{"formula": "Ba2TiSnO6", "sg": "Fm-3m, cubic", "xc": "GW (G0W0 from PBE)", "calculated band gap [eV]": 4.73}
{"formula": "Li2NiTi3O8", "sg": "R3, rhombohedral", "xc": "PBE+U", "lattice constant a [angstrom]": 5.969, "c-axis length [angstrom]": 14.71}
{"formula": "L12 PtFe3", "sg": "Pm-3m, cubic", "xc": "DFT (PBE)", "magnetic moment [μ_B/atom]": 2.10, "measured": "saturation moment per atom 2.15 μB"}
{"formula": "BaGaBO3Cl2", "sg": "P63/m", "xc": "DFT (PBEsol)", "volume [Å3/atom]": 16.4}